Simulation summary

## zinc(II) selenide, under biaxial strain of -4.5% in the (001) plane
PET-MAD-S 1.6 (machine-learned potential) results
volume per atom: 21.8 Å^3/atom
lab value: unstrained ZnSe (F-43m): volume 22.55 Å³/atom (diffraction)

## HfZrTi₂Se₈, nanosheet
DFT (LDA) results
electron work function: 5.54 eV

## trigonal Li₃LaPSb [P3m1, trigonal]
DFT-PBE results
remark: without LO-TO splitting
highest Γ-point phonon frequency: 417 cm^-1

## Sn2C [I41/amd]
DFT-PBEsol results
average DOS within approximately ±0.2 eV of the Fermi level: 0.319 states/eV per atom

## CdIn2SnO6 [P-6m2]
MACE-MPA-0 (machine-learned potential) results
volume per atom: 14.4 Å^3/atom

## MgZnO2 [P-4m2], +0.5% biaxial strain in the (001) plane
rigid-ion Morse (force field) results
lowest zone-center optical phonon frequency (negative if imaginary): 201.6 cm^-1

## Ti2TaNbRu4 [Pmmm]
PET-MAD-S 1.6 (machine-learned potential) results
GH: 73.91 GPa
modulus of elasticity (Hill average): 192.9 GPa

## hexagonal MoSeTe [P6̄m2, hexagonal]
DFT-PBE results
calculated band-gap energy: 0.61 eV